Simulation summary

Ni₃Fe (I4/mmm), (001) in-plane biaxial strain of -2.4% by PBEsol → volume per atom 10 Å^3/atom [expt.: unstrained Ni3Fe (Pm-3m): volume = 11.14 Å³/atom (diffraction)]
Sc4InN5 (R-3m) by PBEsol → volume per atom 11 Å^3/atom